Task: estimate the r2SCAN+rVV10 result for the W2Si(011) surface (space group Fddd).
Answer: work function Φ 4.4 eV

Task: estimate the r2SCAN, harmonic result for In2Ti6O (space group C2/m).
Answer: upper limit of the r2SCAN phonon spectrum 479 cm-1, min. cell-doubling phonon freq. (r2SCAN, imaginary as negative) 78 cm-1, ω_upper/ω_lower of the lowest phonon gap (r2SCAN, 1 if none) 1.07 and volumetric lattice heat capacity C_V/V at 298 K from r2SCAN harmonic phonons 2.291 MJ/(m³·K)

Task: estimate the r2SCAN result for TiW7 (space group Im-3m).
Answer: formation energy per atom -0.1 eV atom⁻¹

Q: What does linear response in r2SCAN give for PbZr2Tm (space group Cmcm)?
A: The EPC constant λ calculated with r2SCAN is 0.20.

Task: estimate the HSE06 result for Li2CaCeF8 (space group I-4).
Answer: calculated minimum direct band gap 4.86 eV and calculated SOC-corrected band gap 4.69 eV

Task: estimate the r2SCAN with independent particles and HSEsol's gap result for TaCu3Te3S (space group R3m) (gap: own, wavelength: 589, thickness: 500).
Answer: variation of the optical absorption onset with polarisation 0.03 eV, absorption coefficient at 589 nm 0.00 per μm, maximum theoretical power conversion efficiency (PCE) of a solar absorber layer 500 nm thick 7.7 % and high-frequency dielectric constant ε_∞ in the independent-particle approximation 8.27

Experimentally, Rh7Mg4As6 (Im-3m) has a volume of 15.43 Å³/atom (diffraction).
Q: What does r2SCAN give for Rh7Mg4As6 (space group Im-3m)?
A: The cell volume per atom is 16 Å³ per atom.

Task: estimate the a fit to the RPA's screening (on r2SCAN's bands) result for CuGa5Se8 (space group P-42m).
Answer: screening parameter 1.21 Å⁻¹